Calculated properties

Task: estimate the PBEsol result for Ge₃LaNi (Fmm2, #42).
Answer: lattice constant a 6.173 Å, lattice constant b 6.175 Å, lattice constant c 9.611 Å, density 7.532 g/cm³, mean distance to the nearest neighbour 2.514 Å and mean distance from La to its 17 nearest neighbours 3.281 Å

Q: What does SevenNet-0 (machine-learned potential) give for Sc2TiAlO (P4/mmm) (remark: doubtful: it relaxed to a cell whose proportions differ from the given one's by over 8%)?
A: The shear modulus (Hill average) is 53.46 GPa, the Young's modulus (Hill average) is 135.0 GPa, the elastic constant C11 is 206.8 GPa, the elastic constant C12 is 39.11 GPa, the elastic constant C13 is 55.64 GPa and the elastic constant C33 is 145.9 GPa.

Q: What does rev-vdW-DF2 give for PtTe (R-3m) (+1.2% uniaxial strain along [1-100])?
A: The volume is 24.1 Å³/atom.
Measurements on unstrained PtTe (R-3m) find a volume of 22.65 Å³/atom (diffraction).

Q: What does MGGAC give for Al₄AsP₂Sb (Amm2, #38)?
A: The electron effective mass is 0.30 m_e.

Q: What does PET-OMat-S (machine-learned potential) give for IrNaS₂ (P3̄m1, #164)?
A: The bulk modulus is 72 GPa.

Q: What does PBEsol give for BaCaN₂Pt₂ (P4̄m2, #115)?
A: The volume is 18.3 Å³/atom.

Task: estimate the HSE06 result for Au₂Ta (I4/mmm, #139).
Answer: density of states within about 0.2 eV of the Fermi level 0.481 states/eV per atom and mean Fermi velocity 5.098 10⁵ m/s

Task: estimate the vdW-DF-cx result for GeHfO₄ (Cmmm, #65) (ε_biax = +3% in the (001) plane).
Answer: theoretical band gap 1.52 eV

Q: What does r²SCAN give for Ba2Cd3AgGe4 (C222)?
A: The lowest optical phonon at the zone centre (negative if imaginary) is 37.25 cm⁻¹.

Q: What does PET-OMat-S (machine-learned potential) give for InMg₂Nb (P4/mmm, #123)?
A: The elastic constant C44 is 71.13 GPa, the Poisson's ratio (Hill average) is 0.198, the longitudinal speed of sound in a polycrystal is 5.363 km/s, the transverse speed of sound in a polycrystal is 3.290 km/s and the elastic Debye temperature is 400.2 K.

Task: estimate the HSE06 result for C₂S₂ScY₃ (P3m1, #156).
Answer: theoretical smallest direct gap 1.028 eV

Q: What does PBEsol+D4 give for α-GaN?
A: The volume is 11.2 Å³/atom.
As measured, it has a volume of 11.52 Å³/atom (diffraction).

Task: estimate the r²SCAN result for IrSnTe₄ (C2/m, #12) (+3% uniaxial strain parallel to [001]).
Answer: lattice constant a 13.24 Å, lattice constant b 4.061 Å, lattice constant c 7.453 Å, density 7.867 g/cm³, mean distance to the nearest neighbour 2.735 Å and shortest distance from Sn to its first shell of neighbours 2.983 Å

Q: What does r²SCAN give for AgAu₃Li₄O₄ (C2/m, #12) (remark: without LO-TO splitting)?
A: The highest zone-center phonon is 524 cm-1.

Task: estimate the HSE06 result for AgAl₂Co₂ (Cm, #8) (remark: doubtful).
Answer: volume 14.3 Å³/atom

Task: estimate the PET-OMat-S (machine-learned potential) result for B₂NiY (Amm2, #38) (in the YNiC₂ lattice) (remark: without LO-TO splitting).
Answer: highest zone-center phonon 1114 cm-1

Task: estimate the HISS result for Pd₃Si (Pm3̄m, #221).
Answer: volume 14.0 Å³/atom

Task: estimate the HSE06 result for Rb2Zn2AsSb (P-6m2).
Answer: theoretical band gap 0.31 eV

Q: What does rev-vdW-DF2 give for HfSe₂Te₂Zr (P2/m, #10)?
A: The formation energy is -1.10 eV/atom.

Q: What does PBEsol give for Al₂InN₂P (P3m1, #156)?
A: The lowest optical phonon at the zone centre (negative if imaginary) is 82.71 cm⁻¹.

Q: What does PET-OMAD-S (machine-learned potential) give for PdScSi (Pnma, #62) (remark: without LO-TO splitting)?
A: The highest zone-center phonon is 359 cm-1.

Task: estimate the PBEsol result for Mg₆S₂Se₅Zn (R3m, #160) (remark: without LO-TO splitting).
Answer: highest zone-center phonon 386 cm-1

Q: What does LDA give for BrI₅P₃Rh₃ (P31m, #157)?
A: The lowest optical phonon at the zone centre (negative if imaginary) is 41.38 cm⁻¹.

Task: estimate the r²SCAN+D3(BJ) result for Bi₄S₃Te₃ (Pmn2₁, #31) (remark: without LO-TO splitting).
Answer: highest zone-center phonon 280 cm-1